Calculated properties

1. Rb2S3 in Cmc21, on the lattice of K2S3: TPSS electron effective mass m* 0.56 m0
2. PbSnCl4, sheet, on the lattice of PbSnBr4: HSE06@PBE ionization potential 7.5 eV
3. 1T-TiSe2 in P-3m1, -1.5% biaxial strain in the (0001) plane: LDA mean atomic volume 20 Å^3/atom [measured: unstrained TiSe2 (P-3m1): volume = 21.60 Å³/atom (diffraction)]
4. SrY2Si2 in P4mm: PBE D_calc 2.897 g/cm³, mean distance to the closest neighbouring atom 2.867 Å, cell length a 5.187 Å, c-axis length 6.850 Å, ⟨d⟩ from the Y site to its 4 NNs 2.874 Å
5. ordered Ge0.75Si0.25O2 in C2/m: PBEsol hole effective mass (harmonic mean over directions) 1.280 m0
6. Si: PBEsol mean atomic volume 20 Å^3/atom [measured: volume = 20.02 Å³/atom (diffraction)]
7. ZnIn2SiO6 in R-3, +3% biaxial strain in the (0001) plane: PBE mean atomic volume 11 Å^3/atom
8. BiSbSe2Te in R3m: GW (G0W0 from PBE) computed bandgap 0.6 eV [measured: BiSbSe2Te (phase not stated): band gap = 0.3 eV (single crystal, approximate, bulk gap of topological insulator)]
9. TaNbCN in Pmm2: PBE density of states N(E) averaged over approximately EF ± 0.2 eV 0.527 states/eV per atom
10. GeBi2Sb2S7 in P3m1: PET-OMat-S (machine-learned potential) (remark: doubtful: it includes the strain energy of another functional's geometry) formation energy per atom -0.3 eV atom⁻¹
11. HfZrCN in Cm, under uniaxial strain of -0.8% in the [100] direction: PET-OMAD-S (machine-learned potential) mean atomic volume 12 Å^3/atom
12. CuSnO2 in I4mm: LDA density of states N(E) averaged over approximately EF ± 0.2 eV 0.524 states/eV per atom, mean magnitude of the group velocity on the Fermi surface 3.269 10⁵ m/s
13. Ru9Pt in P-6m2, -1% biaxial strain in the (10-10) plane: PET-MAD-S 1.6 (machine-learned potential) elastic strain energy 4.739 meV atom⁻¹, mean in-plane stress σ∥ (positive = tensile) -5.630 GPa
14. MgNiTi2O6 in R3, -1% equibiaxial strain in (0001): HSE06 largest atomic spin magnetic moment 1.699 μ_B
15. LaYSc2O6 in Pm: PBEsol (remark: doubtful) hole effective mass (harmonic mean over directions) 2.263 m0
16. ordered GaSe0.75S0.25 in P3m1, +2% equibiaxial strain in (0001): PBE+D3(BJ) electron effective mass m* 0.11 m0
17. GaN, biaxially strained by +3% in the (0001) plane, cell otherwise fixed: PBE (remark: doubtful) ⟨ε∞⟩ 6.509, directionally averaged long-wavelength refractive index 2.551 [measured: unstrained GaN (P63mc): electronic permittivity = 5.5; unstrained GaN (hexagonal, P63mc): refractive index = 2.33 (at 1240 nm, at 1 eV)]
18. Ta2NbWO8 in Imm2, -0.8% equibiaxial strain in (001): r2SCAN computed bandgap 0.0 eV
19. Hg4Zn2Se3Te3 in Pm, +3% equibiaxial strain in (100): Stillinger-Weber (force field) elastic strain energy 11.95 meV atom⁻¹, mean in-plane stress σ∥ (positive = tensile) 2.195 GPa
20. ordered Mg0.25Zn0.75S in Pmm2, +2% equibiaxial strain in (001): HSE06@PBE computed bandgap 3.2 eV [measured: Mg0.25Zn0.75S (alloy, P63mc): band gap = 3.95 eV (film, 300 K, optical transmission)]
21. Hg5SSe2Te2 in R3m: PBE formation energy per atom -0.1 eV atom⁻¹
22. PbSe, freestanding sheet, under an in-plane biaxial strain of +1.2%: PBEsol ionization potential 4.6 eV
23. CdGaS2Cl in P2/m: PBE electron effective mass m* 0.22 m0
24. Sc2HfO5 in Cmc2_1, under uniaxial strain of -1.2% in the [100] direction: PBEsol electron effective mass m* 1.71 m0
25. ordered CdS0.5Se0.5 in R-3m: TPSS energy relative to the P4/mmm phase -7.43 meV atom⁻¹
26. VSeTe, freestanding sheet, uniaxial strain of +3% parallel to the shortest primitive vector, no Poisson relaxation: PET-OMat-S+D3(BJ) (machine-learned potential) elastic strain energy 5.495 meV atom⁻¹, 2D uniaxial stress σ (positive in tension) 1.741 N/m
27. rock-salt CsF in Fm-3m: LDA incompressibility 34 GPa [measured: bulk modulus = 25 GPa (295 K, average of room-temperature measurements in Landolt-Börnstein)]
28. NbTa2 in P-3m1: MACE-MPA-0 (machine-learned potential) mean atomic volume 19 Å^3/atom
29. TiMoTe4, freestanding sheet, uniaxial strain of -2% parallel to the shortest primitive vector: PBEsol density of states N(E) averaged over approximately EF ± 0.2 eV 0.605 states/eV per atom, elastic strain energy 3.769 meV atom⁻¹, 2D uniaxial stress σ (positive in tension) -1.819 N/m
30. CaMgPI in R3m: RPBE computed minimum vertical band gap 2.443 eV
31. ordered CdS0.75Se0.25 in R3m, -1% equibiaxial strain in (0001): Stillinger-Weber (force field) elastic strain energy 2.133 meV atom⁻¹, mean in-plane stress σ∥ (positive = tensile) -1.357 GPa
32. Bi2Se in P-3m1: revPBE (remark: doubtful) density of states N(E) averaged over approximately EF ± 0.4 eV 0.469 states/eV per atom